DFT results

- BaCo8RuSi4 [I4/mcm]: r2SCAN volume 13.1 Å³ per atom
- Be3B6C2 [R-3c]: r2SCAN net moment 0.00 μB per atom
- MgTe [F-43m]: HSE06+D3 volume 32.1 Å³ per atom [expt.: MgTe (P63mc): volume = 32.42 Å³/atom (diffraction)]
- YCo3Si [R-3m]: r2SCAN largest atomic moment 1.99 μB, magnetisation 0.13 T, size of the spin polarisation at Fermi level 2 %, lead of parallel spins over the best other order -5 meV per magnetic atom
- BaHgSnTe4 [Fdd2]: r²SCAN+rVV10 density 6.04 g/cm³, energy above competing phases 13 meV/atom, cohesive energy 3.07 eV/atom
- Th3Fe14Be [P-62m], (11-21) surface: r2SCAN surface energy 2.00 J/m²
- Y2ZnNiSe5 [R3m]: r²SCAN+rVV10 volume 24.8 Å³ per atom
- Co12Ni [R-3]: r2SCAN volume 10.8 Å³ per atom
- Mn2Ir [Cmmm]: r2SCAN volume 13.8 Å³ per atom
- Ti3VMn2C [Fd-3m]: r2SCAN calculated band gap 0.00 eV
- FeGa3 [P2/c]: r2SCAN density 6.55 g/cm³, energy above competing phases 148 meV/atom, cohesive energy 3.25 eV/atom, states at Fermi level 0.44 per eV per atom
- Na2CaLaV4O10F2 [Pm]: r2SCAN volume 11.1 Å³ per atom
- CaBeMn3O8(10-14) slab [R-3m]: r2SCAN (remark: may be polar) surface energy 0.94 J/m²
- TiVO4 [C2/m]: r²SCAN+U calculated band gap 1.24 eV
- Ni3BiN [Pm-3m]: r²SCAN+rVV10 energy of formation 0.11 eV per atom
- Li2Y2FeS5 [P3m1]: r2SCAN (remark: the magnetic order is undecided) largest atomic moment 3.26 μB, magnetisation 0.00 T
- Co3Pd5 [Cmmm]: r2SCAN density 10.72 g/cm³, cohesive energy 4.31 eV/atom
- Sr3YCu8O16 [P-4]: r2SCAN shear modulus 51 GPa, Young's modulus 136 GPa
- Ba3NbO6 [P1]: r2SCAN bulk modulus 83 GPa
- La2WO5(O2) [Pnma]: r²SCAN+rVV10 volume 12.9 Å³ per atom
- Mg2InO4 [Cm]: r2SCAN energy above competing phases 96 meV/atom, states at Fermi level 0.12 per eV per atom
- La2AlSe5 [P21/m]: r²SCAN+rVV10 calculated band gap 1.21 eV
- CrV7Si3BO16 [R3m]: r2SCAN net moment 0.00 μB per atom
- SmBe2ScS5 [Pnma]: r²SCAN+rVV10 (remark: 4f moments left out) net moment 0.00 μB per atom
- SrSi6(110) slab [Cmcm]: r2SCAN surface energy 0.66 J/m²
- FeScRuO5 [P21/c]: r²SCAN+U largest atomic moment 3.86 μB, magnetisation 0.00 T, lead of parallel spins over the best other order -109 meV per magnetic atom
- La2CuSiN4 [P1]: r2SCAN volume 14.9 Å³ per atom
- GaSi [Pmma]: r2SCAN density 4.25 g/cm³, energy above competing phases 84 meV/atom, cohesive energy 3.67 eV/atom, states at Fermi level 0.20 per eV per atom
- rutile-type ZrO2: diffusion Monte Carlo on cohesion (with LDA's fixed nodes) cohesive energy by diffusion Monte Carlo 7.67 eV per atom [expt.: ZrO2 (phase not stated): cohesive energy = 7.573 eV per atom (heats of formation)]
- Fe11Co5 [Pm-3m]: r2SCAN density 8.27 g/cm³, energy above competing phases 10 meV/atom, cohesive energy 4.83 eV/atom, states at Fermi level 0.42 per eV per atom
- Sn3O4 [C2/m]: AFQMC on cohesion (with the RPA's size correction) cohesive energy by AFQMC 4.60 eV per atom, share of the cohesive energy that comes from correlation 48 %
- Tb6CrTe2 [P-62m]: r2SCAN bulk modulus 57 GPa